First-principles data

At the PET-MAD-S 1.6 (machine-learned potential) level, α-NaS (-1% uniaxial strain along [1-100]) shows a volume of 22.2 Å³ per atom. When unstrained NaS (R-3m) is measured, the volume is 26.23 Å³/atom (diffraction). At the PET-OMat-S (machine-learned potential) level, monoclinic Sc$_2$In$_3$BN$_6$ (Cm) shows a volume of 13.7 Å³ per atom. According to PBEsol, ilmenite-type MgSnO$_3$ (R$\bar{3}$) (-1% biaxial strain in the (0001) plane) has a volume of 11.2 Å³ per atom. According to PET-MAD-S 1.6 (machine-learned potential), Ag4AsF (R-3m) has a volume of 17.3 Å³ per atom. According to MACE-MPA-0 (machine-learned potential), Ti$_5$Al$_2$C$_3$ MAX phase (+1% biaxial strain in the (0001) plane) has a volume of 13.4 Å³ per atom. According to r2SCAN, bcc Co has a volume of 11.0 Å³ per atom. When Co (Fm-3m) is measured, the volume is 11.13 Å³/atom (diffraction). According to MACE-MPA-0 (machine-learned potential), rhombohedral CuAlC$_2$O$_6$ (R$\bar{3}$) has a volume of 9.7 Å³ per atom. At the vdW-DF-C09 level, trigonal CdZn$_2$O$_3$ (P3m1) shows a volume of 13.2 Å³ per atom. According to GFN1-xTB (tight binding), tetragonal ZrSi$_5$N$_8$ (I$\bar{4}$) (-0.8% uniaxial strain along [100]) has a volume of 11.0 Å³ per atom. According to PET-OMat-S (machine-learned potential), monoclinic Pb$_7$S$_5$Te$_2$ (C2/m) (+0.75% uniaxial strain along [010]) has a volume of 29.4 Å³ per atom. According to rigid-ion Morse (force field), Ba2TiZrO6 (P4/mmm) has a volume of 13.9 Å³ per atom. At the PET-OMAD-S (machine-learned potential) level, tetragonal YInAlN$_3$ (I4mm) (at 2.5 GPa) shows a volume of 11.8 Å³ per atom.